Simulation summary

According to GGA-PBEsol, Ag2SiF6 in Fm-3m has a static permittivity of 10.1.

Experimentally, MnTe (P63/mmc) at ambient pressure has a volume of 26.62 Å³/atom (diffraction). At the MACE-MPA-0 (machine-learned potential) level, MnTe in I-4m2 (at 3 GPa) (remark: doubtful) shows a volume of 30.3 Å³ per atom.

According to GGA-PBEsol, MgCd4O5 in Cm (at 10 GPa) has a volume of 14.0 Å³ per atom.

At the PBE+D3(BJ) level, WHfO4 in P-6m2 shows a density of 9.526 g/cm³, a mean distance to the nearest neighbour of 2.087 Å, a lattice constant a of 2.962 Å, a lattice constant c of 9.781 Å and a mean distance from the Hf site to its 6 nearest neighbours of 2.082 Å.

According to GGA-PBEsol, B2 AlIr (on the lattice of AlCu) has a mean Fermi velocity of 4.915 10⁵ m/s.

At the GW (G₀W₀@PBE) level, SnGeO4 in Cmmm shows a theoretical band gap of 2.64 eV.

At the MACE-MPA-0 (machine-learned potential) level, IrCo2PtSi4 in Pm shows a shear modulus (Hill average) of 86.63 GPa and a Young's modulus (Hill average) of 225.4 GPa.

According to GLLB-SC, scheelite-type NaO4I (-3% biaxial strain in the (001) plane) has a mean electron mass of 0.74 electron masses.